wurtzite Si$_{0.5}$Ge$_{0.5}$ (10$\bar{1}$0) (space group P6$_{3}$mc) (film thickness: 16.9 Å, termination: H) was studied in PBEsol, where its ionization energy equals 4.26 eV.
Within PBE, SnGe$_{4}$STe$_{4}$ (11$\bar{2}$0) (space group R3m) (slab thickness = 8.4 Å) is found to have a surface energy of 0.21 J/m2.
Within r²SCAN+D3(BJ), Cs2MoTlF6 (space group Fm-3m) is found to have a largest spin moment on one atom of 1.706 μB.
Experiment gives SiC (6H, P63mc) a work function of 4.7 eV (300 K, n-type). Within PBE+D3, rock-salt SiC (001) (slab thickness = 16.2 Å) is found to have a work function of 4.51 eV.
Within PBEsol, ordered PdGe$_{0.5}$Si$_{0.5}$ (100) (space group Pmn2$_{1}$) (slab thickness = 5.2 Å) is found to have a work function of 4.62 eV.
Ba2Pd4Bi3As (space group I4mm) was studied in SevenNet-0 (machine-learned potential) (remark: doubtful: it relaxed to a cell whose proportions differ from the given one's by over 8%), where its highest zone-centre vibration of the computed cell equals 180.8 cm⁻¹ and its energy of mixing from BaPd2As2 and BaPd2Bi2 in the P4/mmm structure equals 8.454 meV/atom.
the scandium aluminum indium nitride ScAl$_{2}$InN$_{4}$ (space group Cmmm) was studied in SevenNet-l3i5 (machine-learned potential), where its highest zone-centre vibration of the computed cell equals 702.0 cm⁻¹.
Within PBE, a Hf substitutional on Ti (HfTi) in FeB-type TiB (on 1 of 16 sublattice sites) (remark: doubtful: it includes the strain energy of another functional's geometry) is found to have a substitution energy of 0.49 eV.
Bi substituting for Si in Pt2GeSi (space group P21/m) (1 in 8) was studied in PBE, where its density of states within about 0.4 eV of the Fermi level equals 0.282 states/eV per atom.
Within PBE, W$_{5}$Au$_{3}$ intermetallic (space group Im$\bar{3}$m) is found to have a volume of 16.7 Å³/atom.
A Pb substitutional on Bi (PbBi) in BiTaN$_{2}$S (space group P$\bar{6}$m2) (on 1 of 6 sublattice sites) was studied in LDA (remark: doubtful: it includes the strain energy of another functional's geometry), where its substitution energy equals 0.17 eV.
A P substitutional on C (PC) in zinc-blende GeC (space group F$\bar{4}$3m) (x_P = 6.25%) was studied in rSCAN, where its theoretical widest gap near the Fermi level equals 1.304 eV and its theoretical gap between filled and empty levels equals 0.000 eV.
Within LDA, the (010) surface of Ta2O5 (space group Cmmm) (6.5 Å film) is found to have a mean distance to the nearest neighbour of 1.917 Å, a distance between the film's outermost nuclei of 4.515 Å and a shortest distance between two atoms of 1.870 Å.
Measurements on Cu (Fm-3m) find a mean surface energy of 1.65 J/m² (solid-vapour). Within PBEsol, hcp Cu (10$\bar{1}$1) (slab thickness = 5.9 Å) is found to have a surface energy of 2.09 J/m2.
Within r²SCAN, Al$_{3}$PAsSb (space group P3m1) is found to have a theoretical widest gap near the Fermi level of 0.794 eV and a theoretical gap between filled and empty levels of 0.794 eV.
Experimentally, the (110) surface of GaP (F-43m) has a surface energy of 1.9 J/m² (zinc-blende, (110) face). Within PW91, a (110)-oriented surface of gallium phosphide GaP (slab thickness = 9.6 Å) is found to have a surface energy of 0.76 J/m2.
Within PBE, an Al substitutional on In (AlIn) (next to 3 As and 1 Sb) in In$_{2}$GaAsSb$_{2}$ (space group P3m1) (on 1 of 8 sublattice sites) is found to have a theoretical gap between filled and empty levels of 0.000 eV.
A (0001)-oriented surface of Pd$_{2}$In$_{3}$ intermetallic (space group P$\bar{3}$m1) (slab thickness = 11.3 Å) was studied in PBE, where its theoretical band gap equals 0.00 eV.
Within PBEsol, an As substitutional on Si (AsSi) in ordered Si$_{0.125}$Ge$_{0.875}$ (space group P3m1) (on 1 of 4 sublattice sites) is found to have a lattice constant a of 4.016 Å, a lattice constant c of 13.06 Å, a mean distance from the doped site to its 4 nearest neighbours of 2.523 Å and a change in volume per atom of 1.207 %.
Within PBE+D3(BJ), a Cd substitutional on Al (CdAl) in CuAu-I Al$_{0.5}$Ga$_{0.5}$As (on 1 of 8 sublattice sites) is found to have a substitution energy of 1.46 eV.
Within PW91, a neutral S-on-Te antisite defect (STe) (9-fold site) in PtPdTe$_{2}$S$_{2}$ (space group Pm) (24-atom simulation cell) is found to have a density of states within about 0.4 eV of the Fermi level of 0.341 states/eV per atom.
MgCdZn2O4 (space group P3m1) was studied in LDA, where its theoretical smallest direct gap equals 0.568 eV.
Within PBE, the (0001) surface of RbMo3Te3 (space group P63/m) (4.6 Å film) is found to have an electron affinity of 4.28 eV.
A sheet of GePtS$_{2}$Se$_{2}$ was studied in PBE, where its theoretical widest gap near the Fermi level equals 1.211 eV and its theoretical gap between filled and empty levels equals 1.211 eV.
The (0001) surface of CrSi2 (space group P6422) (6.3 Å film) was studied in PET-OMAD-S+D3(BJ) (machine-learned potential), where its surface energy equals 2.83 J/m2.
Experimentally, GaSe (P63/mmc) has a volume of 24.13 Å³/atom (diffraction). beta-GaSe (space group P6$_{3}$/mmc) was studied in PET-MAD-S 1.6+D3(BJ) (machine-learned potential), where its volume equals 24.4 Å³/atom.
Within PBE, K4SbP2 (space group Cmcm) is found to have a theoretical band gap of 0.00 eV.
Mn substituting for Li in LiH (space group R-3m) (under -2.4% of biaxial strain in the (111) plane, 1 in 27) was studied in HSE06, where its theoretical gap between filled and empty levels equals 2.329 eV.
A neutral La vacancy (VLa) (site 7 of 7) in lanthanum ruthenium palladium telluride La$_{7}$RuPdTe$_{2}$ (space group Cm) (vs. pure elements, 33 atoms/cell) was studied in PBE (remark: doubtful: it includes the strain energy of another functional's geometry), where its formation energy equals 1.60 eV.
In experiments on RuO2 (P42/mnm), the work function is 5 eV. Within PBEsol, the (001) surface of RuO2 (space group P42/mnm) (6.2 Å film) is found to have a work function of 4.47 eV.
Within PBE, a (0001)-oriented surface of scandium oxide Sc$_{2}$O$_{3}$ (space group R$\bar{3}$c) (slab thickness = 9.4 Å) is found to have an ionization energy of 8.01 eV.
As measured, Li (Im-3m) has a volume of 21.05 Å³/atom (20 K, diffraction). Li (space group Im-3m) was studied in MEAM (force field), where its volume equals 22.0 Å³/atom.